First-principles data

[HSE06 hybrid DFT] Ca3SiO (Pm-3m): computed band-gap energy = 0.5 eV; vs experimental value: Ca3SiO (Pnma): band gap = 0.87 eV (powder, diffuse reflectance)
[HSE06+D3] monoclinic PtSSe (Cm), 2D slab, layer number N = 1: computed band-gap energy = 2.2 eV
[HSE06 hybrid DFT] monoclinic In₂Co₃O₈ (C2/m) (remark: doubtful): computed band-gap energy = 0.7 eV
[r²SCAN+D3(BJ)-ATM] rhombohedral InMg₂N (R-3m): computed band-gap energy = 0.0 eV
[r²SCAN+rVV10] tetragonal Zn₅Zr₄Ca (P4/mmm), (101) surface plane, t_film = 13.2 Å: computed band-gap energy = 0.0 eV
[HSEsol] YLuO3 (R3c), (11-20) surface, 8.5 Å film: computed band-gap energy = 4.6 eV
[GLLB-SC] monoclinic InSbS₄ (P2/m): computed band-gap energy = 1.1 eV
[HSE06 hybrid DFT] orthorhombic Sr₃SiCl₂ (Immm), (010) surface plane, t_film = 13.2 Å: computed band-gap energy = 0.7 eV
[HSE06 hybrid DFT] rhombohedral AgPd₂RhSc₄ (R-3m), (10-10) surface plane, t_film = 5.3 Å: computed band-gap energy = 0.0 eV
[HSE12s] AuSb (Fm-3m), (110) surface, 4.0 Å film: computed band-gap energy = 0.0 eV
[PBEsol0] orthorhombic ZnSiO₃ (zinc metasilicate) (Ibam) (remark: doubtful: the cells may differ in a second way, such as a distortion that only some of them made, so their differences needn't come from the stated change): computed band-gap energy = 6.1 eV
[M06-SX] Mg6Si2SO (C2/m): computed band-gap energy = 0.4 eV
[HSE06 hybrid DFT] monoclinic BiTeS (C2/m), (001) surface plane, t_film = 22.5 Å: computed band-gap energy = 0.6 eV
[r2SCAN meta-GGA] rhombohedral Zn₄HgS₂Te₃ (R3m), (11-20) surface plane, t_film = 6.2 Å: computed band-gap energy = 1.9 eV
[HSE06 hybrid DFT] tetragonal La₅Ca (P4/mmm): computed band-gap energy = 0.0 eV
[HSE06 hybrid DFT] tetragonal CoIr₈ (I4/mmm), (100) surface plane, t_film = 4.0 Å: computed band-gap energy = 0.0 eV